Calculated properties

Q: What does DFT-LDA give for Co₄Ag₂AlSn (P4/mmm) (1/1 superlattice) (remark: doubtful)?
A: The V/N is 12.8 Å^3/atom.

Task: estimate the r2SCAN meta-GGA result for orthorhombic KNbO₃.
Answer: V/N 13.0 Å^3/atom
As measured, it has a volume of 12.94 Å³/atom (diffraction).

Task: estimate the r2SCAN+D3(BJ) result for TaSe₂ (R-3m).
Answer: V/N 22.3 Å^3/atom
In the lab, TaSe2 (P63/mmc) shows a volume of 21.75 Å³/atom (diffraction).

Task: estimate the DFT (PBEsol) result for Zr₂Ir₃Ni₃ (Pmmm).
Answer: V/N 14.1 Å^3/atom

Task: estimate the PET-MAD-S 1.6+D3(BJ) (machine-learned potential) result for MgSnPAs (Cc).
Answer: V/N 26.0 Å^3/atom

Task: estimate the DFT (PBEsol) result for Pt₂AuZn (P4/mmm).
Answer: V/N 15.1 Å^3/atom

Task: estimate the DFT (PBEsol) result for TiCoNiAl₂ (Pm) (1/1 superlattice).
Answer: V/N 13.1 Å^3/atom

Task: estimate the MACE-MPA-0 (machine-learned potential) result for Nb₂Pd₃Pt₃ (Pmmm) (1/1 superlattice).
Answer: V/N 15.9 Å^3/atom

Task: estimate the r2SCAN meta-GGA result for La₂Lu₂SiGeO (I4mm) (1/1 superlattice).
Answer: V/N 23.2 Å^3/atom

Task: estimate the PET-MAD-S 1.6 (machine-learned potential) result for TiV₃ (P4/nmm).
Answer: V/N 14.4 Å^3/atom

Q: What does rev-vdW-DF2 give for AgO (C2/m)?
A: The V/N is 13.3 Å^3/atom.
As measured, AgO (C2/c) has a volume of 13.33 Å³/atom (diffraction).

Q: What does PET-OMat-S (machine-learned potential) give for SrMgSb (I4/mmm)?
A: The V/N is 29.9 Å^3/atom.